First-principles data

Within DFT (LDA), orthorhombic SrTiO3 (strontium titanium trioxide) (Amm2, orthorhombic) ([100] axis strained uniaxially by +1.6%) is found to have a zero-frequency electronic refractive index (directional average) of 2.512. In the lab, unstrained SrTiO3 (cubic, Pm-3m) shows a refractive index of 2.409 (at 589 nm, synthetic). cubic MoV2 (Fd-3m, cubic) was studied in DFT-PBE (remark: without LO-TO splitting), where its top zone-centre optical mode equals 435 1/cm. Within MS2, cubic CsCl (caesium chloride) (Pm-3m, cubic) (under biaxial strain of -3% in the (110) plane) is found to have a strain energy per atom of 9.059 meV/atom and an average in-plane stress (σxx + σyy)/2 (tensile > 0) of -1.303 GPa. monoclinic Ge4SSe3 (Pm, monoclinic) (external pressure of 3 GPa) was studied in rev-vdW-DF2, where its V/N equals 21.1 Å3/atom. Within DFT-r2SCAN, rhombohedral InGa2AlAs4 (R3m, rhombohedral) is found to have a V/N of 24.2 Å3/atom. Within rVV10, ZrMoS4 (P2/m) is found to have a V/N of 20.4 Å3/atom. Within DFT-PBE, MnFe2Pd3 (P2/m) (on the lattice of MnFe2Ni3) is found to have a DOS within ~0.2 eV of EF of 0.824 states/eV per atom, a spin polarization near the Fermi level of 3.47 % and a largest atomic spin magnetic moment of 2.788 Bohr magnetons. Within r2SCAN+rVV10, WSeTe (Amm2) (remark: doubtful: it includes the strain energy of another functional's geometry) is found to have a total energy with respect to the Pnnm-ordered phase of 20.79 meV/atom. tetragonal Pb2ZrTiO6 (lead zirconate titanate 50/50) (P4mm, tetragonal) was studied in rSCAN, where its calculated band gap Eg equals 2.73 eV. Within DFT-r2SCAN, monoclinic In3Cu5O4 (Cm, monoclinic) (external pressure of 2.5 GPa) is found to have an a of 5.861 Å, a lattice constant b of 6.118 Å, a unit-cell parameter c of 10.26 Å, a ρ_calc of 6.556 g/cc, a mean nearest-neighbor separation of 1.913 Å and a shortest Cu–neighbor distance in the first coordination shell of 1.783 Å. Within PET-OMat-S (machine-learned potential), WZ indium monophosphide ([0001] axis strained uniaxially by +4.5%) is found to have a V/N of 27.2 Å3/atom. As measured, unstrained InP (F-43m) has a volume of 25.41 Å³/atom (diffraction). tetragonal K2TaSbO6 (P4/mmm, tetragonal) was studied in DFT-PBE, where its ρ_calc equals 6.083 g/cc, its mean nearest-neighbor separation equals 2.175 Å, its a equals 4.028 Å, its unit-cell parameter c equals 8.022 Å and its average Sb-site bond length (6 nearest neighbors) equals 2.012 Å. hexagonal lanthanum sesquioxide (P-3m1, trigonal) (under biaxial strain of -1.6% in the (0001) plane) was studied in DFT-PBEsol, where its min. optical phonon freq. at Γ (imag. as negative) equals 103.4 1/cm. TiNbAl6 (C2/m) was studied in DFT-r2SCAN (remark: doubtful: it includes the strain energy of another functional's geometry), where its E_form equals -0.46 eV/atom. Within EAM (force field), orthorhombic FeCo7 (Pmm2, orthorhombic) is found to have a V/N of 11.2 Å3/atom. Within DFT-PBE, trigonal HfSnC2 (P3m1, trigonal) is found to have an electron effective mass m* of 0.54 mₑ. rhombohedral TiWC2 (R-3m, rhombohedral) (in the ZrWC2 lattice) was studied in DFT (LDA), where its mean nearest-neighbor separation equals 2.226 Å and its average Ti-site bond length (6 nearest neighbors) equals 2.238 Å. tetragonal Sr2Cu3O4Br2 (I4/mmm, tetragonal) was studied in MACE-MPA-0 (machine-learned potential), where its V/N equals 19.2 Å3/atom. Measurements on it find a volume of 18.22 Å³/atom (diffraction). orthorhombic HfNbTi2O8 (Cmm2, orthorhombic) (ε = +2% along [100], all other strain components zero) was studied in MACE-MPA-0 (machine-learned potential), where its strain energy per atom equals 4.913 meV/atom and its stress along the uniaxial loading direction (positive for tension) equals 6.544 GPa. monoclinic Cd3STe2 (Cm, monoclinic) (under biaxial strain of -2.4% in the (001) plane) was studied in PET-OMAD-S (machine-learned potential), where its strain energy per atom equals 7.812 meV/atom and its average in-plane stress (σxx + σyy)/2 (tensile > 0) equals -1.692 GPa. trigonal Al2PAs (P3m1, trigonal) was studied in DFT (LDA), where its Debye temperature ΘD from the average sound velocity equals 450.3 K. FePt2Ni (P4/mmm) (at 3 GPa) was studied in EAM (force field), where its V/N equals 12.5 Å3/atom. Within DFT-PBEsol, hexagonal La3TiO6 (P-62m, hexagonal) is found to have a V/N of 19.8 Å3/atom. trigonal InGaPAs (P3m1, trigonal) was studied in DFT-r2SCAN, where its calculated band gap Eg equals 0.28 eV. tetragonal Ba3Cd2Bi3 (P-4m2, tetragonal) was studied in DFT-PBE, where its V/N equals 39.7 Å3/atom. schreibersite (triiron phosphide) ([001] axis strained uniaxially by -0.5%) was studied in DFT-PBEsol, where its DOS within ~0.4 eV of EF equals 0.959 states/eV per atom, its spin polarization near the Fermi level equals -20.43 %, its largest atomic spin magnetic moment equals 2.046 Bohr magnetons, its strain energy per atom equals 0.179 meV/atom and its stress along the uniaxial loading direction (positive for tension) equals -1.309 GPa. When unstrained Fe3P (Fe3P type, I-4) is measured, the ordered moment is 1.25 μB (for Fe, Fe(III) site, neutron diffraction). Sc2O3 (R-3c) (on the lattice of In2O3) was studied in DFT-PBEsol, where its calculated minimum direct band gap equals 3.997 eV. As measured, unstrained Sc2O3 (Ia-3) has a band gap of 6.0 eV (approximate). Within PET-OMat-S (machine-learned potential), InGaO3 (R32) (+2.4% biaxial strain in the (0001) plane, other dimensions held) is found to have a strain energy per atom of 17.00 meV/atom and an average in-plane stress (σxx + σyy)/2 (tensile > 0) of 9.206 GPa. Within DFT-r2SCAN, SnSi3S8 (C2) is found to have an electron effective mass m* of 0.65 mₑ. Si5C (I-4m2) (+1% uniaxial strain along [001]) was studied in optB88-vdW, where its DOS within ~0.2 eV of EF equals 0.026 states/eV per atom, its strain energy per atom equals 0.899 meV/atom and its stress along the uniaxial loading direction (positive for tension) equals 1.717 GPa. Within DFT-r2SCAN, Cd4N6ICl (C2) is found to have a ρ_calc of 6.533 g/cc, a mean nearest-neighbor separation of 1.970 Å, an a of 7.507 Å, a lattice constant b of 8.220 Å, a unit-cell parameter c of 5.781 Å and a β (conventional cell) of 97.33 degrees. Within HSE06@PBE, orthorhombic Ta2O5 (ditantalum pentoxide) (Cmmm, orthorhombic) (under biaxial strain of -1% in the (010) plane) is found to have a calculated band gap Eg of 4.09 eV. Experimentally, unstrained Ta2O5 (phase not stated) has a band gap of 4.0 eV.